We ran r²SCAN+D3(BJ) on InSbSTe<sub>2</sub> [R3m] and found that its volume is 29 Å³ per atom.
When Si<sub>4</sub>Ge<sub>3</sub>C [P3m1] is calculated with GGA-PBE, the volume is 19 Å³ per atom.
When CaAgGaSb<sub>2</sub> [P3m1] is calculated with PET-OMAD-S (machine-learned potential), the volume is 26 Å³ per atom.
When Na<sub>6</sub>O<sub>2</sub>BrI [P4/mmm] is calculated with MACE-MPA-0 (machine-learned potential), the volume is 21 Å³ per atom.
We ran rigid-ion Morse (force field) on Ti<sub>2</sub>SnGeO<sub>8</sub> [P-1] and found that its volume is 11 Å³ per atom.
When α-Sn [Fd-3m] is calculated with r²SCAN, the volume is 35 Å³ per atom. In the lab, Sn (Fd-3m) shows a volume of 34.19 Å³/atom (diffraction).
We ran GFN1-xTB (tight binding) on Ge<sub>2</sub>Sn<sub>5</sub>Si [R3m] and found that its volume is 30 Å³ per atom.
When CaCd3F8 [Pm-3m] is calculated with GGA-PBE, the volume is 14 Å³ per atom.
When Cd<sub>5</sub>HgS<sub>6</sub> [Pm] is calculated with Stillinger-Weber (force field), the volume is 25 Å³ per atom.
When In<sub>3</sub>GaSe<sub>3</sub>S<sub>3</sub> [P1] is calculated with MACE-MPA-0 (machine-learned potential), the volume is 24 Å³ per atom.
We ran SevenNet-0 (machine-learned potential) on Cs2PdHgI3Cl3 [Fmm2] and found that its volume is 39 Å³ per atom.
We ran PET-OMat-S (machine-learned potential) on CuSn4 [Ccce] and found that its volume is 25 Å³ per atom.
We ran PET-OMat-S+D3(BJ) (machine-learned potential) on InGaSe<sub>2</sub> [P6<sub>3</sub>mc] and found that its volume is 27 Å³ per atom.
When r-TiAl<sub>2</sub> is calculated with SevenNet-l3i5 (machine-learned potential), the volume is 16 Å³ per atom. When TiAl2 (Cmmm) is measured, the volume is 16.09 Å³/atom (diffraction).
When LiAg [I4<sub>1</sub>/amd] is calculated with GGA-PBE, the volume is 16 Å³ per atom. Measurements on LiAg (Pm-3m) find a volume of 15.90 Å³/atom (diffraction).
When ThCr2Si2-type BaRu<sub>2</sub>As<sub>2</sub> [I4/mmm] is calculated with GGA-PBE, the volume is 22 Å³ per atom.
We ran GGA-PBEsol on SnSi<sub>3</sub> [P3m1] and found that its volume is 23 Å³ per atom.
When RbCuTe [P4/nmm] is calculated with MACE-MPA-0+D3(BJ) (machine-learned potential), the volume is 28 Å³ per atom.
When Cd3ZnTeSe3 [R3m] is calculated with GGA-PBEsol, the volume is 28 Å³ per atom.
When monoclinic GeBiSbTe4 [P2_1/m] is calculated with rev-vdW-DF2, the volume is 32 Å³ per atom.
When GaAlO<sub>3</sub> [R32] is calculated with MACE-MPA-0+D3(BJ) (machine-learned potential), the volume is 9 Å³ per atom.
When body-centered cubic Li is calculated with r²SCAN, the volume is 21 Å³ per atom. Measurements on it find a volume of 21.61 Å³/atom (293 K, diffraction).
When In6P4SbAs [C2] is calculated with GGA-PBE, the volume is 28 Å³ per atom.
We ran GGA-PBEsol on fcc Cu and found that its volume is 11 Å³ per atom. When Cu (Fm-3m) is measured, the volume is 11.58 Å³/atom (diffraction).
We ran GGA-PBEsol on TaNbRu<sub>3</sub>Co<sub>3</sub> [P4mm] and found that its volume is 13 Å³ per atom.
When Fe7Co5Ni2 [Cmmm] is calculated with EAM (force field), the volume is 11 Å³ per atom.
When B2 ScAl is calculated with r²SCAN, the volume is 19 Å³ per atom.
We ran GGA-PBE on YInAl<sub>2</sub>O<sub>6</sub> [R3] and found that its volume is 11 Å³ per atom.
When Co<sub>10</sub>Ag<sub>3</sub>Pd [Pm] is calculated with EAM (force field), the volume is 13 Å³ per atom.
When L10 PdPt is calculated with GGA-PBEsol, the volume is 15 Å³ per atom.
When KNaTa2O6 [R3] is calculated with MACE-MPA-0+D3(BJ) (machine-learned potential), the volume is 14 Å³ per atom.
When Mg<sub>3</sub>CdO<sub>4</sub> [Pm-3m] is calculated with GGA-PBE, the volume is 11 Å³ per atom.